| crystal | symmetry | system | observed | method | remark | formation energy per atom [eV/atom] |
|---|---|---|---|---|---|---|
| Ir$_4$MgCd$_2$Si | Amm2 | - | - | LDA | doubtful: it includes the strain energy of another functional's geometry | -0.16 |
| ordered PtS$_{0.5}$Se$_{1.5}$ | Pm | two-dimensional (2D) nanosheet, 1-layer | - | r2SCAN+D3(BJ) | - | -0.35 |
| KRhSe$_2$ | P$\bar{3}$m1 | - | - | optB88-vdW | doubtful: it includes the strain energy of another functional's geometry | -0.78 |
| ordered Hf$_{1.5}$Ti$_{0.5}$Pt$_3$ | Amm2 | - | - | r2SCAN | - | -1.15 |
| Sr$_3$LaMgIn$_3$ | R3m | - | - | vdW-DF-C09 | doubtful: it includes the strain energy of another functional's geometry | -0.44 |
| Na3WO3F3 | R3 | - | - | WC | doubtful: it includes the strain energy of another functional's geometry | -2.54 |
| CaEuPBr | P2/m | - | - | PBEsol | - | -1.65 |
| SrPb$_2$B$_3$P$_3$O$_{15}$ | C2 | - | - | PBEsol | - | -2.39 |
| anti-rutile Ti$_2$N | - | - | formation enthalpy = -397.4 kJ/mol (handbook value quoted as experimental) | SevenNet-l3i5 (machine-learned potential) | - | -1.38 |
| NbCrN | P4/nmm | - | - | MACE-MPA-0 (machine-learned potential) | - | -0.76 |
| TiAl$_5$ | C2/m | - | - | MACE-MPA-0 (machine-learned potential) | - | -0.18 |
| Cd6Zn4Se2Te5S3 | Pm | - | - | PBEsol | - | -0.46 |
| NaSrAs | F$\bar{4}$3m | - | - | SOGGA | - | -0.78 |
| Rb2SbF5 | Cmcm | - | - | r2SCAN+D4 | doubtful: it includes the strain energy of another functional's geometry | -2.84 |
| CaThBr6 | Pmma | - | - | r2SCAN+D3(BJ) | - | -2.28 |
| AuCu$_4$ | I4/mmm | - | - | PBEsol | - | 0.00 |
| IrCo$_2$Pt | R$\bar{3}$m | - | - | PBEsol | - | 0.04 |
| MgSb$_2$F$_8$ | C2/m | two-dimensional (2D) nanosheet, 1-layer | - | PET-MAD-S 1.6+D3(BJ) (machine-learned potential) | - | -2.77 |
| HfCoSi$_2$ | Cmcm | - | - | GAM | doubtful: it includes the strain energy of another functional's geometry | -0.78 |
| Ir$_4$Rh | R$\bar{3}$m | - | - | PET-OMat-S (machine-learned potential) | - | -0.01 |
| HfTaNb$_2$S$_8$ | C2/m | two-dimensional (2D) nanosheet, 1-layer | - | MS0 | doubtful: it includes the strain energy of another functional's geometry | -1.16 |
| TaNb2W2Mo | Cmmm | - | - | HSE06 | doubtful: it includes the strain energy of another functional's geometry | -0.06 |
| ScTi$_3$In$_3$ | P6$_3$/m | - | - | SG4 | doubtful: it includes the strain energy of another functional's geometry | -0.23 |
| BaPtZn$_3$ | Cmc2$_1$ | - | - | vdW-DF-C09 | doubtful: it includes the strain energy of another functional's geometry | -0.36 |